Calculated properties

BaFeSi4O10 (P4/ncc) was studied in r²SCAN+D3 (remark: D3 may have made this false), where its energy of formation equals -2.9 eV/atom.
Within G0W0@r²SCAN, GeIn₂Na₂Se₆ (Cc) (r2SCAN+rVV10 optimized structure) is found to have a theoretical band gap of 3.0 eV. Experimentally, GeIn2Na2Se6 (Cc) has a band gap of 2.47 eV (monoclinic).
Within HSE06+D3, AlB2-type B₂Y is found to have a lattice constant a of 3.252 Å and a lattice constant c of 3.808 Å. Measurements on B2Y (P6/mmm) find a = 3.29, c = 3.835 Å (AlB2 type).
Mn3O4 (I41/amd) was studied in rVV10, where its spin moment of Mn equals 3.70 μB. In experiments on Mn3O4 (I41/amd), the ordered moment is 3.64 μB (hausmannite, for Mn, 4.7 K, octahedral B site).
Within QSGW with the vertex, alpha-BaZn2As2 (Pnma) (on the r2SCAN structure) is found to have a theoretical least direct gap of 1.09 eV.
CsCl-type TlI (Pm-3m) was studied in r²SCAN+rVV10 (remark: without LO-TO splitting), where its top optical phonon equals 35 cm-1. In experiments on it, the zone-centre TO phonon is 52 cm⁻¹ (CsCl type).
Ca₂N (R3̄m) was studied in HSEsol, where its volume equals 23 Å³/atom. In experiments on Ca2N (R-3m), the volume is 24.02 Å³/atom (298 K, diffraction).
tetragonal Br₅CsPb₂ was studied in PBEsol, at 300 K with vibrations, on the crystal relaxed again in that, where its volume equals 35 Å³/atom.
Within an optimally tuned hybrid with spin-orbit coupling, BrCsI₂Pb (Pnma) (r2SCAN+rVV10 optimized structure) is found to have a theoretical band gap of 2.0 eV.
L12 AlNi₃ was studied in RPBE, where its isotropic shear modulus equals 83.3 GPa, its isotropic Young's modulus equals 214 GPa, its isotropic Poisson's ratio equals 0.288, its elastic constant C11 equals 229 GPa, its elastic constant C12 equals 138 GPa and its elastic constant C13 equals 138 GPa. Measurements on AlNi3 (Pm-3m) find a shear modulus of 77.8 GPa (L1_2), a Young's modulus of 200 GPa (L1_2, 298 K), a Poisson's ratio of 0.305 (cubic L12, ceramic, 300 K), a C11 of 224.3 GPa (cubic, single crystal) and a C12 of 148 GPa (quoted from Yoo).
Within RPBE, ErPt₃ (Pm3̄m) is found to have an energy of formation of -1.0 eV/atom. When it is measured, the formation enthalpy is -374.4 kJ/mol (powder, direct synthesis calorimetry).
Within r²SCAN+D4, BPt₂ (P6₃/mmc) is found to have a volume of 13 Å³/atom.
trippkeite As₂CuO₄ was studied in rVV10, where its volume equals 15 Å³/atom. In experiments on it, the volume is 14.69 Å³/atom (diffraction).
Bi₂Mo₂O₉ (P2₁/c) (r2SCAN+rVV10 optimized structure) was studied in r2SCAN meta-GGA (remark: of the electrons alone, at long wavelengths), where its refractive index equals 2.25 and its birefringence equals 0.0539.
Within SCAN, beta-Ga₂O₃ is found to have an isotropic shear modulus of 81.8 GPa, an isotropic Young's modulus of 214 GPa, an isotropic Poisson's ratio of 0.308, an elastic constant C11 of 255 GPa, an elastic constant C12 of 128 GPa and an elastic constant C13 of 141 GPa. Experiment gives it a shear modulus of 79.9 GPa (single crystal, resonant ultrasound spectroscopy), a Young's modulus of 209.3 GPa (single crystal, resonant ultrasound spectroscopy) and a Poisson's ratio of 0.295 (β, 298 K, Voigt average of measured single-crystal stiffnesses).
Within optB86b-vdW, Cr₅Ge₃ (I4/mcm) (remark: in its own antiferromagnetic order) is found to have a net moment of 0.0 μB/atom.
Within CAM-B3LYP, GeMg₂Se₄ (Pnma) (structure relaxed at the r²SCAN level) is found to have a theoretical band gap of 5.1 eV. As measured, it has a band gap of 2.02 eV (orthorhombic, single crystal).
Within r2SCAN meta-GGA, delafossite CrO₂Pd is found to have an energy of formation of -1.7 eV/atom.
Within PBE0, kotoite-type B₂Ni₃O₆ is found to have an energy of formation of -2.0 eV/atom.
Within SCAN, monticellite (CaMgSiO4) (Pnma) is found to have a theoretical least direct gap of 5.45 eV.
Within DFT-LDA, rock-salt SYb (Fm3̄m) is found to have a lattice constant a of 5.395 Å. Experiment gives it a = 5.691 Å.
rutile O₂Sn was studied in DFT (PBEsol), where its volume equals 12 Å³/atom. In experiments on O2Sn (P42/mnm), the volume is 11.91 Å³/atom (diffraction).
Within r2SCAN meta-GGA, Al₃H₃Mn₂O₁₄Si₃ (P2₁/m) is found to have a cohesive energy of 5.73 eV per atom.
Within r²SCAN+D4, perovskite NaO₃Os is found to have an elastic constant C33 of 271 GPa, an elastic constant C44 of 73.1 GPa and an elastic constant C66 of 79.9 GPa.